We ran MVS on Cs6OSe2 in P-3m1 and found that its electron effective mass is 0.48 m_0.
We ran r²SCAN-L on Al2MoRh3 in P4/mmm (under uniaxial strain of +0.75% in the [001] direction) (remark: doubtful: the average over energy may be far from the value at the Fermi level itself, and can even change the other way) and found that its average DOS within approximately ±0.2 eV of the Fermi level is 0.414 states/eV per atom.
When MoO4Sr in I41/amd is calculated with optB88-vdW (remark: doubtful), the reciprocal of the direction-averaged inverse hole effective mass is 6.914 m_0.
When FeGa5Ni4 in P4/mmm is calculated with PET-OMat-S (machine-learned potential), the lowest optical-branch frequency at the BZ center (negative for an imaginary mode) is 65.97 cm-1.
We ran HSE06 on Ga4AlAs3Sb2 in Imm2 and found that its calculated band gap Eg is 1.01 eV.
When FMg6NSi2 in Fm-3m is calculated with r²SCAN, the cell volume per atom is 15.5 A^3/atom.
When AlCo3Mo2 in Cmmm (external pressure of 2 GPa) is calculated with GGA-PBEsol, the calculated band gap Eg is 0.00 eV.
When Cd5MgSe4Te2 in P3m1 (+0.8% uniaxial strain along [11-20]) is calculated with HSE06, the average Poisson strain is -0.272 %.
We ran PET-OMat-S (machine-learned potential) on LiO3Ta in Pm-3m and found that its cell volume per atom is 12.4 A^3/atom. In experiments on LiO3Ta (R3c), the volume is 10.56 Å³/atom (diffraction).
We ran r²SCAN on MoNiRuW in Pmm2 (under uniaxial strain of -0.8% in the [010] direction) and found that its first-shell W bond distance (max.) is 2.763 angstrom and its average Poisson strain is 0.262 %.
When PdAu2F5 in C2/m is calculated with SevenNet-l3i5 (machine-learned potential) (remark: doubtful: it relaxed to a cell whose proportions differ from the given one's by over 8%), the lowest optical-branch frequency at the BZ center (negative for an imaginary mode) is 26.00 cm-1.
When AsGa7Sb6 in I-4m2 is calculated with PET-OMAD-S (machine-learned potential), the GH is 27.30 GPa, the E_VRH is 69.26 GPa, the elastic stiffness c11 is 91.79 GPa, the elastic stiffness c12 is 20.53 GPa, the elastic stiffness c13 is 37.68 GPa and the elastic stiffness c33 is 73.93 GPa.